First-principles data

With r²SCANh, we obtain for In5CuLu6O18 [Cm] an energy of formation of -2.72 eV/atom.

Calculations on Ni2As [Cmc2_1] with r²SCAN yield a bulk modulus of 168 GPa.

With r²SCAN, we obtain for the Ga15SbTe8Se32(101) surface [I-4] a surface energy of 0.26 J/m2.

With r²SCAN, we obtain for the (130) surface of FeZn2 [Cmcm] a work function of 4.50 eV.

Calculations on Cr8ZnCu7O32 [P-1] with r²SCAN+U yield a density of 4.23 g/cm³ and an energy above competing phases of 5 meV/atom.

With r²SCAN, we obtain for a dilute Cd solute in MnFeCo2 [P4/mmm] a heat of solution of Cd of 1.37 eV, a heat of solution of Cd at saturation of 1.37 eV and a change of volume by one atom of Cd of 14.4 Å³.

Calculations on Bi2Ge2O7 [C2/m] with r²SCAN yield a net moment of 0.00 μB/atom.

Calculations on the AlPt3Fe2(131) surface [Cmmm] with r²SCAN yield a work function of 4.67 eV.

Calculations on AlZn5La2 [Cmcm] with r²SCAN yield a net moment of 0.00 μB/atom.

With r²SCAN, we obtain for MnVSb2 [P-3m1] a volume of 21.3 Å³/atom.

With the study of doping limits (r²SCAN+rVV10, against HSE06's band edges), we obtain for CdAg2SiTe4 [I-42m] a n-type doping limit below the conduction-band bottom of 0.66 eV and a p-type doping limit above the valence-band top of 0.09 eV.

Calculations on Ni8Si [I4/mmm] with r²SCAN yield a volume of 10.5 Å³/atom.

Calculations on Ru2Lu2O7 [Fd-3m] with r²SCAN yield an energy of formation of -2.42 eV/atom.

With r²SCAN+rVV10, we obtain for HgGeS [P21/m] a volume of 24.3 Å³/atom.

With r²SCAN, we obtain for Nb8Ti8ScLa7Ba12O60 [P3m1] a volume of 13.4 Å³/atom.

With r²SCAN, we obtain for the 6H-IrSrO3(100) surface a surface energy of 1.10 J/m2.

With r²SCAN+rVV10, we obtain for Ti3Hf [P6_3/mmc] a volume of 18.4 Å³/atom.

With GGA-PBEsol, we obtain for K3TaO8 [I-42m] a net moment of 0.00 μB/atom.

Calculations on USrBa2O6 [P2_1/c] with HSE yield a calculated least direct gap of 4.21 eV.

Calculations on RuLuB2 [Pnma] with GGA-PBEsol yield a density of 10.61 g/cm³, an energy above competing phases of -22 meV/atom and a states at Fermi level of 0.60 per eV per atom.

In experiments on CaO (Fm-3m), the band gap is 6.9 eV (direct, optical) and the smallest direct gap is 6.88 eV (NaCl type, single crystal, 2 K, direct gap at X point). Calculations on lime (CaO) with QSGW with the vertex yield a band gap by QSGW with the vertex of 7.32 eV and a least direct gap by QSGW with the vertex of 7.75 eV.

With r²SCAN, we obtain for Nb3MnO6 [C2/m] a largest atomic moment of 4.26 μB, a magnetisation of 0.00 T and a lead of parallel spins over the best other order of -18 meV per magnetic atom.

Calculations on BiNaTe2 [R-3m] with r²SCAN yield a shear modulus of 18 GPa and a Young's modulus of 45 GPa.

With r²SCAN, we obtain for PbZr2N [P6_3/mmc] a density of 9.36 g/cm³, an energy above competing phases of 44 meV/atom, a cohesive energy of 5.84 eV/atom and a states at Fermi level of 0.46 per eV per atom.

With DD-RSH-CAM with spin-orbit coupling, we obtain for NaTaS2 [P63/mmc] a calculated excess of the least direct gap over the band gap by DD-RSH-CAM of 0.87 eV.

With an optimally tuned hybrid (PBE-based), we obtain for AgMg2GaS4 [Pmn21] a tuned share of exact exchange at short range of 34.1 % and a spread of the Wannier function that it's tuned on of 2.13 Å².

Calculations on Co4Fe3Si [I-4m2] with r²SCAN yield a density of 8.03 g/cm³, an energy above competing phases of 155 meV/atom, a cohesive energy of 4.86 eV/atom and a states at Fermi level of 0.57 per eV per atom.

Calculations on YSc3O6 [Ia-3] with GGA-PBEsol yield a calculated band gap of 3.64 eV.

With the study of doping limits (r²SCAN, against HSE06's band edges), we obtain for Ba6ZrO8 [Fm-3m] a n-type doping limit below the conduction-band bottom of -0.31 eV and a p-type doping limit above the valence-band top of 1.04 eV.

In experiments on Rh0.66Pt0.33 (fcc solid solution, Fm-3m), the bulk modulus is 259 GPa (300 K, synchrotron XRD in diamond anvil cell). With r²SCAN, we obtain for Rh2Pt [Pnma] a bulk modulus of 281 GPa.

Calculations on the Te(001) surface [I4/mmm] with r²SCAN+D4 yield a surface energy of 0.14 J/m2.

Calculations on ScZr2Sb [Cmcm] with r²SCAN yield a net moment of 0.00 μB/atom.